According to PBE+D3(BJ), BiSbTe3 [R-3m] (-1.5% uniaxial strain along [1-100]) (remark: doubtful: the gap is so narrow that the bands may be crossed or inverted) has a theoretical minimum direct band gap of 0.077 eV.
At the PW91+U level, La2CoZrO6 [P4/mmm] shows a net spin moment of 0.30 Bohr magnetons per atom.
At the r2SCAN level, ordered Si0.25Ge0.75 [P3m1] shows a D_calc of 4.637 g/cm^3, a mean nearest-neighbor separation of 2.418 angstrom, a unit cell dimension a of 3.948 angstrom, a c of 6.525 angstrom and a mean Si-site bond distance (CN = 4) of 2.413 angstrom.
At the MACE-MPA-0 (machine-learned potential) level, Sr2ZrPbO6 [P4/mmm] shows an average volume per atom of 15.2 Å^3/atom.
According to PBE, BaPbNiO3 [Imm2] (at 2.5 GPa) has a theoretical E_gap of 0.00 eV.
According to BLYP, CaZrP2 [R-3m] has a formation energy from the elements of -1.39 eV per atom.
At the PBE0 level, ordered Si0.5Sn0.5 [F-43m] shows a theoretical minimum direct band gap of 1.899 eV.
According to PBE, cubic BaZrO3 (biaxially strained by +2.4% in the (110) plane) has an average volume per atom of 15.6 Å^3/atom. In experiments on unstrained BaZrO3 (Pm-3m), the volume is 14.73 Å³/atom (diffraction).